DFT results

We ran HSE12s on MgTi2Ta (space group Cmmm, no. 65) (in the MgSc2Ta lattice) (remark: doubtful: it relaxed to a cell whose proportions differ from the given one's by over 8%) and found that its theoretical band gap is 0.00 eV.

We ran optB86b-vdW on half-Heusler NbIrSn (biaxially strained by -1.6% in the (001) plane) and found that its theoretical band gap is 0.57 eV.

When MnRh2Al3 (space group P4/mmm) (+2% biaxial strain in the (110) plane) is calculated with GGA-PBEsol, the theoretical band gap is 0.00 eV.

When MgPbZnSnTe4 (space group P2/m, no. 10) (in the MgPbCdSnTe4 lattice) is calculated with SG4, the theoretical band gap is 0.00 eV.

When MgPb5ZnTe7 (space group R3m, no. 160) is calculated with GGA-PBEsol, the theoretical band gap is 0.46 eV.

When GdRhH6 (space group R-3m) is calculated with r²SCAN, the theoretical band gap is 1.32 eV.

We ran HSE on SrIn2PbCl6 (space group R3) and found that its theoretical band gap is 4.08 eV.

When Al7As5Sb2 (space group R3m, no. 160) is calculated with HISS, the theoretical band gap is 1.32 eV.

When niobium monoxide (NbO) (space group Pm-3m, no. 221) (-0.5% axial strain in the [111] direction) is calculated with HSE, the theoretical band gap is 0.00 eV. Experimentally, unstrained NbO (NaCl type, Pm-3m) has a band gap of 0 eV (a metal, no gap).

When InGa2AlAs4 (space group Pmm2, no. 25) is calculated with HSE, the theoretical band gap is 1.29 eV.

We ran PBE0 on Ba2LaSbO6 (space group Fm-3m, no. 225) and found that its theoretical band gap is 6.63 eV.

We ran r²SCAN on Pt2Ge (space group I4/mmm, no. 139) (in the Pt2Si lattice) and found that its theoretical band gap is 0.00 eV.

When barium indate (Ba2In2O5) (space group Ima2, no. 46) (uniaxial strain ∥ [100]: +2.4%, transverse dimensions constant) is calculated with B3LYP, the theoretical band gap is 2.43 eV. Experiment gives Ba2In2O5 (Ima2) an optical gap of 2.94 eV (at an unstated temperature, by diffuse reflectance spectroscopy, on a polycrystal).

When platinum monogermanide (PtGe) (space group P3m1, no. 156) (in the SnGe lattice) is calculated with HSE, the theoretical band gap is 0.00 eV. Measurements on unstrained PtGe (B31, Pnma) find a band gap of 0 eV (a metal, no gap).

We ran HSE on Cu2ZnCl4 (space group P-42m, no. 111) and found that its theoretical band gap is 3.09 eV.

We ran HSE on TiTa3Nb2N6 (space group R32, no. 155) and found that its theoretical band gap is 0.00 eV.

We ran WC on AlCu3 (space group R-3m, no. 166) and found that its theoretical band gap is 0.00 eV.

We ran PBEsol+DMFT on Hf2TiSe3Te3 (space group P3m1, no. 156) (+1.5% axial strain in the [11-20] direction) and found that its theoretical band gap is 0.00 eV.

When Mo2VSi6 (space group C222) (on the lattice of Ti2VSi6) is calculated with HSE, the theoretical band gap is 0.00 eV.

When beta-tungsten monoboride (+1.2% axial strain in the [010] direction) is calculated with GGA-PBEsol, the theoretical band gap is 0.00 eV. Experimentally, unstrained WB (Cmcm) has a band gap of 0 eV (a metal, no gap).

We ran rVV10 on Bi2As2STe5 (space group R3m, no. 160) (in the Bi2Sb2STe5 lattice) (remark: doubtful: the gap is so narrow that the bands may be crossed or inverted) and found that its theoretical band gap is 0.14 eV.

We ran GW (G0W0 from HSE06) on K2PbSSe (space group P21/m, no. 11) and found that its theoretical band gap is 2.43 eV.

We ran DSH on antimony trioxide (Sb2O3) (space group Fdd2, no. 43) and found that its theoretical band gap is 5.33 eV. Measurements on Sb2O3 (phase not stated) find a band gap of 4.2 eV.

We ran LAK on ordered Sc0.25Al0.75N (space group Amm2, no. 38) (pressure: 2 GPa) and found that its theoretical band gap is 3.62 eV.